First-principles data

HSE06 gives AlGaTeSSe (Pc, monoclinic) (applied [100]–[010] shear of +1.12%) a calculated smallest direct gap of 2.893 eV.
HLE17 gives Zr<sub>3</sub>TiO<sub>8</sub> (I-42m, tetragonal) (ε<sub>biax</sub> = +1.6% in the (001) plane) a calculated smallest direct gap of 3.483 eV.
SCAN+rVV10 predicts that CaF2 (Fm-3m) (-3% biaxial strain in the (110) plane) has a calculated smallest direct gap of 8.214 eV. Experimentally, unstrained CaF2 (fluorite, Fm-3m) has a smallest direct gap of 11.7 eV (single crystal, Γ15-Γ1 interband transition, above exciton peak, reflection spectra).
HSE06 gives alpha-Al<sub>4</sub>SiC<sub>4</sub> a calculated smallest direct gap of 2.714 eV. As measured, it has a smallest direct gap of 3.2 eV (hexagonal wurtzite-type Al4SiC4, phase modulated spectroscopic ellipsometry).
DD-PBE0 gives Cs<sub>2</sub>PdF<sub>6</sub> (Fm-3m, cubic) a calculated smallest direct gap of 7.910 eV.
HSE06+D3 predicts that In<sub>2</sub>Al<sub>2</sub>Ga<sub>2</sub>Te<sub>5</sub>Se (Cm, monoclinic) has a calculated smallest direct gap of 1.762 eV.
optB88-vdW gives NaLaTi<sub>2</sub>O<sub>6</sub> (R3, rhombohedral) a calculated smallest direct gap of 2.274 eV.
r2SCAN gives ScGa<sub>3</sub>Al<sub>3</sub>N<sub>7</sub> (Cm, monoclinic) a calculated smallest direct gap of 3.349 eV.
B3PW91 gives rhombohedral Bi<sub>2</sub>Se<sub>3</sub> a calculated smallest direct gap of 1.286 eV. When Bi2Se3 (R-3m) is measured, the band gap is 0.3 eV (rhombohedral, single crystal).
LDA predicts that borazine (BNH<sub>2</sub>) (under an applied pressure of 1.5 GPa) has a calculated smallest direct gap of 4.983 eV.
r2SCAN predicts that Zn<sub>2</sub>AlNO<sub>2</sub> (Cmc2<sub>1</sub>, orthorhombic) has a calculated smallest direct gap of 2.305 eV.
HSE06+D3 predicts that C<sub>4</sub>Br<sub>2</sub>F<sub>6</sub>Te (C2/c, monoclinic) (under an applied pressure of 1.5 GPa) has a calculated smallest direct gap of 3.511 eV.
PBEsol gives BaAs<sub>3</sub> (P2<sub>1</sub>/c, monoclinic) a calculated smallest direct gap of 1.019 eV.
HSE06 gives CaPAsO<sub>6</sub> (P312, trigonal) a calculated smallest direct gap of 6.759 eV.
SCC-DFTB+LJ (tight binding) gives C<sub>14</sub>H<sub>10</sub>N<sub>2</sub> (P2<sub>1</sub>/c, monoclinic) (under an applied pressure of 2 GPa) a calculated smallest direct gap of 2.933 eV.
HSE06 gives Ge<sub>3</sub>C<sub>4</sub> (C2/m, monoclinic) a calculated smallest direct gap of 1.816 eV.
TASK predicts that Mg<sub>2</sub>HgZn<sub>2</sub>Te<sub>5</sub> (I-4m2, tetragonal) has a calculated smallest direct gap of 2.077 eV.
PBEsol predicts that a freestanding sheet of AgAs<sub>2</sub>BiSe<sub>6</sub> (at the lattice parameters of AgP<sub>2</sub>BiSe<sub>6</sub>) has a calculated smallest direct gap of 0.710 eV.
HSE06+D3 gives C<sub>2</sub>H<sub>12</sub>N<sub>12</sub>O<sub>4</sub> (C2/c, monoclinic) a calculated smallest direct gap of 3.500 eV.
GLLB-SC predicts that GaInPAs (Pmm2, orthorhombic) (under an applied pressure of 0.5 GPa) has a calculated smallest direct gap of 0.891 eV.
HSE06 gives ZnS (P6<sub>3</sub>mc, hexagonal) (uniaxially strained by -1.2% along [11-20]) a calculated smallest direct gap of 3.385 eV. Experimentally, unstrained ZnS (cubic, F-43m) has a band gap of 3.68 eV (298 K).
HSEsol predicts that Ga3Al5PAs7 (Pm) (+1.6% uniaxial strain along [001]) has a calculated smallest direct gap of 1.772 eV.
HSE06 gives paratellurite (TeO<sub>2</sub>) (uniaxially strained by -2% along [001]) a calculated smallest direct gap of 4.194 eV. In the lab, unstrained TeO2 (alpha-TeO2 (paratellurite), P41212) shows a smallest direct gap of 3.79 eV (powder, diffuse reflectance spectroscopy).
GLLB-SC predicts that Sr2YTaO6 (P21/c) has a calculated smallest direct gap of 6.864 eV. When Sr2YTaO6 (P21/c) is measured, the optical gap is 4.7 eV (at room temperature, from the onset of optical absorption).